First-principles data

compound	symmetry	functional	remark	formation energy [eV atom⁻¹]	expt.
Mo2NbS3SeTe2	#8	r2SCAN+D3(BJ)	-	-0.81	-
SnO	Pmn21	optB88-vdW	doubtful: it relaxed to a cell whose proportions differ from the given one's by over 8%	-1.38	SnO (P4/nmm): formation enthalpy -285.8 kJ/mol (298 K, Barin thermochemical tables)
CaO3Sn	#127	r2SCAN+D3(BJ)	doubtful: it includes the strain energy of another functional's geometry	-2.56	-
Ge5Nb2SiV	#5	LAK	doubtful: it includes the strain energy of another functional's geometry	-0.18	-